Simulation summary

[PET-OMat-S (machine-learned potential)] Ge3 Si2 Sn1 (I-4m2), +1% biaxial strain in the (001) plane (remark: without LO-TO splitting): highest phonon wavenumber at q = 0 (without LO–TO splitting) = 364 cm-1
[PBE] B1 Ge1 Li1 O4 (I-4), +1.5% shear strain between [110] and [001] (remark: without LO-TO splitting): highest phonon wavenumber at q = 0 (without LO–TO splitting) = 895 cm-1
[r2SCAN] rock-salt TiC (Fm-3m) (remark: without LO-TO splitting): highest phonon wavenumber at q = 0 (without LO–TO splitting) = 511 cm-1
[GFN1-xTB (tight binding)] As1 Ga1, 2D form (remark: without LO-TO splitting): highest phonon wavenumber at q = 0 (without LO–TO splitting) = 283 cm-1
[PBE+D3(BJ)] WMoSe4 (Pmmn), -1.5% uniaxial strain along [001] (remark: without LO-TO splitting): highest phonon wavenumber at q = 0 (without LO–TO splitting) = 341 cm-1
[GFN1-xTB (tight binding)] diamond cubic Si (Fd-3m) (remark: without LO-TO splitting): highest phonon wavenumber at q = 0 (without LO–TO splitting) = 440 cm-1 [experimental value: highest zone-centre phonon = 520 cm⁻¹ (diamond cubic, single crystal, micro-Raman)]
[PBE] wurtzite GaN (remark: without LO-TO splitting): highest phonon wavenumber at q = 0 (without LO–TO splitting) = 653 cm-1 [experimental value: highest zone-centre phonon = 692 cm⁻¹ (300 K, inelastic x-ray scattering)]
[PBEsol] Al1 Ga2 N3 (Immm) (remark: without LO-TO splitting): highest phonon wavenumber at q = 0 (without LO–TO splitting) = 605 cm-1